Computed values

Q: What does DFT (LDA) give for rock-salt rubidium iodide (Fm-3m, cubic)?
A: The unit-cell parameter a is 7.105 Å.
Experimentally, it has a = 7.325 Å (NaCl structure, x-ray diffraction).

Task: estimate the rVV10 result for Sr-åkermanite (distrontium magnesium disilicate).
Answer: unit-cell parameter a 8.071 Å and lattice constant c 5.204 Å
When it is measured, a = 8.01, c = 5.164 Å (powder X-ray diffraction).

Task: estimate the DFT-PBEsol result for Mn5Si3-type Zr5Si3 (P63/mcm).
Answer: unit-cell parameter a 7.936 Å and lattice constant c 5.511 Å
Experiment gives it a = 7.903, c = 5.581 Å.

Task: estimate the B3LYP result for KH3Se2O6 (Pbcn).
Answer: unit-cell parameter a 16.597 Å, length of lattice vector b 6.564 Å and lattice constant c 6.595 Å

Task: estimate the BLYP result for cryolite-type potassium hexafluoroyttrate (P21/c, monoclinic).
Answer: unit-cell parameter a 6.453 Å, length of lattice vector b 6.687 Å, lattice constant c 11.211 Å and beta 124.31 °
Measurements on it find a = 6.338, b = 6.543 Å (single crystal, single-crystal X-ray diffraction, on the paper's own axes).

Task: estimate the DFT-PBEsol result for perovskite lanthanum rhodium oxide.
Answer: unit-cell parameter a 5.770 Å, length of lattice vector b 7.831 Å and lattice constant c 5.426 Å
As measured, LaRhO3 (Pnma) has a = 3.94 Å (perovskite type, on the paper's own axes).

Q: What does optB86b-vdW give for dicesium chromate (Pnma, orthorhombic)?
A: The unit-cell parameter a is 8.404 Å, the length of lattice vector b is 6.253 Å and the lattice constant c is 11.122 Å.
In the lab, Cs2CrO4 (Pnma) shows a = 8.363, b = 6.226, c = 11.135 Å (diffraction, on the paper's own axes).

Task: estimate the HSEsol result for silicon(IV) iodide (Pa-3, cubic).
Answer: unit-cell parameter a 12.077 Å
Measurements on it find a = 11.99 Å (cubic, X-ray diffraction).